DFT results

With r2SCAN, we obtain for Ga3As2Sb (space group F222, no. 22) (I-4m2 site ordering) a theoretical band gap of 0.5 eV. Calculations on GaInO3 (space group R-3, no. 148) with GW (G0W0 from PBE) yield a theoretical direct gap E_g,dir of 3.278 eV. Experiment gives GaInO3 (β-Ga2O3 type, C2/m) a band gap of 3.3 eV (approximate). Calculations on GaBP2 (space group P-4m2, no. 115) with PET-OMat-S (machine-learned potential) yield a K_0 of 110 GPa. With PBEsol, we obtain for Mn2LaGe2 (space group I4/mmm, no. 139) a unit cell dimension a of 3.998 Å, a lattice constant c of 10.92 Å, a density of 7.499 g/cc and a mean NN distance of 2.557 Å. In the lab, it shows a = 4.204, c = 10.996 Å.